Crystal & Symmetry & Case & Theory & Remark & Result & experimental value \\
\hline
Hg4S3Se3Zn2 & P3m1 & - & MGGAC & - & electron effective mass 0.10 electron masses & - \\
Al5As3InSb3 & P3m1 & -1.5% biaxial strain in the (11-20) plane, other dimensions held & PBEsol & - & energy relative to the unstrained cell 5.515 meV/atom; mean in-plane stress, positive in tension -2.263 GPa & - \\
Cu2GeO6Sn & Pmm2 & - & rSCAN & not the ground state; doubtful: it includes the strain energy of another functional's geometry & formation energy -1.27 eV per atom & - \\
O4PbZr & I-4m2 & - & SevenNet-l3i5 (machine-learned potential) & - & highest zone-centre vibration of the computed cell 725.7 cm⁻¹ & - \\
AgLaO3 & Ama2 & on the lattice of LaCuO3 & revPBE0 & without LO-TO splitting & highest zone-center phonon 686 cm⁻¹ & - \\
MgSSeZn & P4/mmm & - & PBEsol & without LO-TO splitting & highest zone-center phonon 265 cm⁻¹ & - \\
CoNi2Ge3 & P4/mmm & - & LAK & - & magnetic moment 0.18 μB per atom & - \\
CrTa5 & P4/mmm & - & PBEsol & - & bulk modulus 213 GPa & - \\
LaNaO4V & P4/nmm & -2.25% uniaxial strain along [001], other dimensions held & HSE12 & not the ground state & largest spin moment on one atom 0.770 μB; energy relative to the unstrained cell 3.390 meV/atom; uniaxial stress, positive in tension -3.927 GPa & - \\
BaIrNiZn & R3m & - & HSE06 & - & calculated band gap 0.00 eV & - \\
AsMg2Sb3 & C2 & - & PBEsol & - & hole mass (harmonic mean over directions) 0.172 m_e; shear modulus (Hill average) 13.64 GPa; Young's modulus (Hill average) 35.90 GPa; highest zone-centre vibration of the computed cell 276.1 cm⁻¹; energy of mixing from MgAs2 and MgSb2 in the I4122 structure 4.008 meV/atom; Poisson's ratio (Hill average) 0.316 & - \\
B6Nb2W & R-3m & - & HSE06 & without LO-TO splitting & highest zone-center phonon 860 cm⁻¹ & - \\
alpha-cristobalite germanium dioxide & - & - & HSE06 & - & calculated smallest direct gap 5.496 eV & GeO2 (rutile, P42/mnm): band gap 4.68 eV (10 K, optical absorption) \\
GdO4Sb & P2/c & - & TASK & - & magnetic moment 1.17 μB per atom & - \\
Sn5S2Se2Te & R3m & - & PET-OMat-S (machine-learned potential) & without LO-TO splitting & highest zone-center phonon 207 cm⁻¹ & - \\
AsCa4OP & I4mm & - & HLE16 & - & electron effective mass 0.42 electron masses & - \\